{"formula": "Fe4Pt4Ge", "sg": "I4/mmm", "xc": "r2SCAN", "magnetic moment per atom [μ_B/atom]": 1.44}
{"formula": "Y4Ta12O35S", "sg": "Cm", "xc": "r²SCANh", "computed energy band gap [eV]": 2.95}
{"formula": "TlGa2(BO3)3", "sg": "P-62c", "xc": "r²SCAN+rVV10", "E_f [eV atom⁻¹]": -2.16}
{"formula": "TiGa23Al8Sb32", "sg": "Cmm2", "xc": "r²SCAN+rVV10", "G [GPa]": 31, "elastic modulus (E) [GPa]": 79}
{"formula": "apatite-type strontium chloride phosphate", "case": "(11-20) slab", "xc": "r2SCAN", "surface energy per unit area [J m⁻²]": 0.81}
{"formula": "Ca5Pt2", "sg": "R-3m", "xc": "r2SCAN", "magnetic moment per atom [μ_B/atom]": 0.00}
{"formula": "Ca3Ag4ZnAs4S12", "sg": "R3", "xc": "r2SCAN", "E_f [eV atom⁻¹]": -0.77}
{"formula": "Y4NiS3", "sg": "P2/c", "xc": "r2SCAN", "bulk modulus B [GPa]": 81}
{"formula": "lead hafnate", "sg": "Pnma", "xc": "r2SCAN", "V/N [A^3/atom]": 15.0, "lab value": "PbHfO3 (Pbam): volume 14.10 Å³/atom (100 K, diffraction)"}
{"formula": "NaCa3Zr4N8", "sg": "R-3m", "xc": "r2SCAN", "G [GPa]": 112, "elastic modulus (E) [GPa]": 273}
{"formula": "thallium(I) orthovanadate", "sg": "I-43m", "xc": "LDA", "V/N [A^3/atom]": 17.6}
{"formula": "NbMoO4", "sg": "I41md", "case": "(100) surface", "xc": "RPBE", "E_ads(H) from RPBE [eV]": -0.22}